Simulation summary

When 2H-tungsten(IV) selenide (1 GPa) is calculated with PET-OMat-S+D3(BJ) (machine-learned potential), the average κ_L at 300 K is 35.09 W m⁻¹ K⁻¹, the lattice thermal conductivity perpendicular to the c axis at 300 K is 50.66 W m⁻¹ K⁻¹, the lattice thermal conductivity in the c direction at 300 K is 3.958 W m⁻¹ K⁻¹ and the isotropic average of the lattice thermal conductivity tensor at 300 K in the absence of isotopic disorder is 38.45 W m⁻¹ K⁻¹. In experiments on WSe2 (P63/mmc) at ambient pressure, the thermal conductivity is 2 W/(m K) (along c, bulk), the thermal conductivity is 40 W/(m K) (in the basal plane, 295 K, time-domain thermoreflectance) and the thermal conductivity is 2.2 W/(m K) (along c, 295 K, time-domain thermoreflectance).